Calculated properties

Hf4Zr6Rh9AuPb2Bi8 [P-4], temperature: 900, bands: hse06, carriers: electrons, doping: 19
functional: phonons at Γ and the response to a field (r2SCAN)
relative permittivity εr (static, AMSET input): 25.2
effective polar-optical-phonon (POP) energy: 26 meV

α-WB [I41/amd], (105) surface
functional: r2SCAN
specific surface energy: 2.89 J m⁻²

CaLu3CO3 [R3m]
functional: r2SCAN
hyperbolic bandwidth: 0.14 eV
C* value in CIELAB colour space: 8
lightness in CIE L*a*b* colour space: 45
a* value: 7
yellowness (b*): -4
smallest eigenvalue of the plasma frequency tensor: 2.49 eV

La2O2Se [P-3m1], temperature: 300, grain: 50
functional: Boltzmann equation in PET-MAD, on a structure that the potential relaxed and DFT didn't
κl,avg (grain size 50 nm, 300 K, MLIP-BTE): 4.56 W/mK

(1 1 1) Ca2AlSbO6 surface [P21/c]
functional: r2SCAN
remark: may be polar
specific surface energy: 1.78 J m⁻²

SnS2 [R-3m]
functional: HSE06+D3
calculated min. direct gap: 2.53 eV
theoretical density: 4.64 g/cm3
decomposition energy (negative if stable): -80 meV per atom
observed: SnS2 (P-3m1): smallest direct gap 2.88 eV (optical measurement), density 4.5 g/cm³ (288 to 298 K)

CuZnAuSiTe4 [I-4]
functional: strained cells' levels (r2SCAN, without spin-orbit coupling)
electron DP constant: 5.4 eV

FeCoNi2 [P4/mmm]
functional: r2SCAN
site magnetic moment (max.): 2.99 μ_B
saturation magnetisation μ_0M_s: 0.40 T
magnitude of the spin polarization at the Fermi level: 7 %

SrAl12O19 [P63mc]
functional: HSE06
calculated min. direct gap: 6.54 eV
calculated energy gap including spin-orbit interaction: 6.54 eV
observed: SrAl12O19 (magnetoplumbite, P63/mmc): band gap 7.6 eV (approximate)

Li3CuS8 [P21/c], wavelength: 633, thickness: 10
functional: r2SCAN
smallest eigenvalue of the plasma frequency tensor: 1.30 eV
principal plasma energy ratio ħω_p,mid/ħω_p,max: 0.98
optical transmission window width above the lowest-energy plasmon: 0.00 eV
power reflection coefficient at 633 nm: 23 %
−Re(ε)/Im(ε) at a wavelength of 633 nm: 0.19
lightness in CIE L*a*b* colour space: 38

(21-31) Gd2Ir3Zn surface [R-3m]
functional: r2SCAN
specific surface energy: 1.75 J m⁻²

Cs2CdGeSe4 [I-42m]
functional: r2SCAN+rVV10
modulus of elasticity in shear: 12 GPa
tensile modulus: 30 GPa